Simulation summary

MACE-MPA-0 (machine-learned potential) gives SrZn2P2 (space group I4/mmm) (remark: without LO-TO splitting) a highest phonon wavenumber at q = 0 (without LO–TO splitting) of 274 cm^-1. When SrZn2P2 (P-3m1) is measured, the highest zone-centre phonon is 313 cm⁻¹ (film, Raman).
DFT (r2SCAN) gives CaMg2CdO4 (space group Cmmm) (+3% biaxial strain in the (001) plane) a length of lattice vector a of 6.577 Å, a b of 9.347 Å, a cell length c of 3.165 Å, a theoretical density of 4.526 g/cm³, a nearest-neighbor distance averaged over all atoms of 2.281 Å and a minimum distance from Mg to its nearest neighbors of 2.282 Å.
HSE12 gives ordered ScSe0.5Te0.5 (space group R-3m) a theoretical electronic band gap of 0.00 eV.
DFT (PBEsol) predicts that Sr2Cu2Ag (space group Immm) has an E_form of -0.08 eV/atom.